Calculated properties

r2SCAN+rVV10 predicts that chalcopyrite zinc germanium arsenide has an elastic shear modulus of 44 GPa and a Young's modulus of 110 GPa. DFT-HSE06 gives Sn4AlCu3Ir2Hf5 (space group Imm2) a theoretical energy band gap of 0.38 eV. DFT-r2SCAN predicts that the (100) surface of KCu2H3P2O8F2 (space group C2/m) has a surface energy of 0.48 J/m2. DFT-r2SCAN predicts that Zr3C2Bi3 (space group C2/m) has an atomic volume of 22.4 Å3/atom. DFT-r2SCAN gives BiPt2Nd2Pr3 (space group Fmm2) a ΔEf of -0.95 eV atom⁻¹. DFT-r2SCAN predicts that Tl2Si2O7 (space group C2/m) has a bulk modulus K of 143 GPa. r2SCAN, against HSE06's band edges gives H at an interstitial site (H_i) in ordered Cd0.5Zn0.5Te (space group R3m) a defect donor level below the conduction band edge of 0.64 eV, a defect acceptor level above the valence band edge of 0.98 eV, a deepest defect energy level (above the VBM or below the CBM, whichever is closer) of 0.64 eV and a H⁺ interstitial formation energy at the valence band edge of 1.08 eV. DD-r2SCANH with spin-orbit coupling predicts that kesterite-type copper zinc germanium sulfide has a theoretical energy band gap of 1.86 eV. Experiment gives it a band gap of 2.25 eV (single crystal, spectroscopic ellipsometry at room temperature). DFT-r2SCAN gives a (0001)-oriented Pd5Ni2 surface (space group P-3) a work function of 4.74 eV. DFT-r2SCAN predicts that Al2Zn3Ba (space group C2) has a total magnetic moment per atom of 0.00 μB/atom. r2SCAN+rVV10 predicts that Pd5Na2SiI2Br2 (space group I4/mmm) has a calculated density of 6.20 g/cm³, an energy above the lowest-energy combination of other phases of 118 meV per atom, an E_coh of 3.68 eV atom⁻¹ and a total DOS at the Fermi energy of 0.44 per eV per atom. DFT-r2SCAN predicts that the (110) surface of CaCdO2 (space group P4/mmm) has a surface energy of 0.77 J/m2. DFT-r2SCAN gives Ba2SrO6 (space group C2/m) an energy gain upon hole self-trapping of 0.95 eV and a self-trapped hole level depth of 2.27 eV. DFT-r2SCAN gives La3YSe6 (space group R-3) a ΔEf of -2.27 eV atom⁻¹. DFT-HSE06 gives Sr4AgAsSeS2 (space group P63/mmc) a theoretical energy band gap of 0.96 eV. r2SCAN+rVV10 gives AuK2 (space group P63/mmc) a total magnetic moment per atom of 0.00 μB/atom. HSEsol predicts that MgCdZn2Te4 (space group I-42m) has a theoretical smallest direct gap of 2.16 eV, a theoretical Eg^SOC of 1.86 eV, a calculated density of 5.27 g/cm³ and an energy above the lowest-energy combination of other phases of 15 meV per atom. DFT-HSE06 gives (H3O)Ti2O3(HF)F3·2H2O (space group P-1) a theoretical smallest direct gap of 3.75 eV. DFT-HSE06 predicts that PbLi2O2 (space group I4/mmm) has a theoretical energy band gap of 2.74 eV. DFT-r2SCAN predicts that BeMgSi2O3N2 (space group P63/mmc) has an elastic shear modulus of 80 GPa and a Young's modulus of 188 GPa. DD-r2SCANH predicts that Nd3NaSiS7 (space group P63) (remark: 4f levels left out) has a theoretical energy band gap of 3.24 eV. r2SCAN+rVV10 gives Sn3Au3Li5Na (space group P3m1) an elastic shear modulus of 25 GPa and a Young's modulus of 66 GPa. DFT-r2SCAN predicts that a (115)-oriented AlNb4 surface (space group Fmmm) has a work function of 4.44 eV. DFT-r2SCAN gives AuTa3C2 (space group P-3m1) an elastic shear modulus of 126 GPa and a Young's modulus of 324 GPa.